Simulation summary

Within BLYP, cubic strontium fluoride in No. 225 is found to have an average volume per atom of 17.4 Å3/atom. Experiment gives it a volume of 16.26 Å³/atom (diffraction). rutile hafnia in No. 136 (+1.2% uniaxial strain along [100]) was studied in DFT (PBE), where its average volume per atom equals 12.6 Å3/atom. As measured, unstrained HfO2 (P21/c) has a volume of 11.53 Å³/atom (diffraction). Pt in Fm-3m (at 1.5 GPa) was studied in DFT (PBE), where its average volume per atom equals 15.5 Å3/atom. As measured, Pt (Fm-3m) at ambient pressure has a volume of 15.08 Å³/atom (diffraction). Ti$_{4}$NbN$_{5}$ in No. 87 was studied in PET-OMat-S (machine-learned potential), where its average volume per atom equals 9.9 Å3/atom.